Within PBEsol, LaNi2Si3 (space group P6/mmm) is found to have a calculated density of 6.376 g cm⁻³, a mean distance to the closest neighbouring atom of 2.518 Å, an a-axis length of 5.184 Å, a unit cell dimension c of 3.812 Å and an average distance from the La site to its 18 nearest neighbors of 3.142 Å.

Within PBEsol, PbWO5 (lead tungsten oxide) (space group Pm) (same cell size and shape as SnWO5) is found to have a mean distance to the closest neighbouring atom of 1.919 Å and an average distance from the Pb site to its 5 nearest neighbors of 2.119 Å.

Within PBEsol, ThB6 (thorium boride) (space group Pm-3m) is found to have a minimum optical phonon frequency ω_min at the Γ point (imaginary modes negative) of 182.2 1/cm.

Fe2CoNi (space group Pmmm) was studied in PBE, where its net spin moment equals 1.8 μB/atom.

NiAs-type MoN (space group P6_3/mmc) (+0.75% axial strain in the [0001] direction) was studied in LDA (remark: doubtful), where its E_strain equals 1.093 meV per atom.

LuAl3 (space group Pm-3m) (on the lattice of ScAl3) was studied in r2SCAN, where its calculated band gap equals 0.0 eV. In the lab, unstrained LuAl3 (Pm-3m) shows a band gap of 0 eV (a metal, no gap).

TaWMo2C4 (tantalum tungsten molybdenum carbide) (space group P-6m2) (+3% uniaxial deformation along [1-100], cell otherwise fixed) was studied in AM05, where its electronic density of states near the Fermi level (within about 0.2 eV) equals 0.298 states/eV per atom.

Within PBE, SrBaZr2O6 (strontium barium zirconium oxide) (space group Fm-3m) is found to have a calculated density of 5.632 g cm⁻³, a mean distance to the closest neighbouring atom of 2.275 Å, an a-axis length of 8.404 Å and an average distance from the Zr site to its 6 nearest neighbors of 2.101 Å.